DFT results

Task: estimate the PET-OMAD-S (machine-learned potential) result for Al3YO6 (#12) (-1.2% biaxial strain in the (001) plane).
Answer: volume 11.2 Å³/atom

Q: What does PET-OMat-S (machine-learned potential) give for ZrRuBi (P-62m)?
A: The volume is 20.5 Å³/atom.

Task: estimate the r²SCAN+D4 result for cristobalite-type boron phosphate (-0.5% uniaxial strain along [100]).
Answer: volume 10.3 Å³/atom
Experiment gives unstrained BPO4 (I-4) a volume of 10.38 Å³/atom (diffraction).

Task: estimate the PBEsol+D3(BJ) result for AlAuTeSe (#25).
Answer: volume 22.3 Å³/atom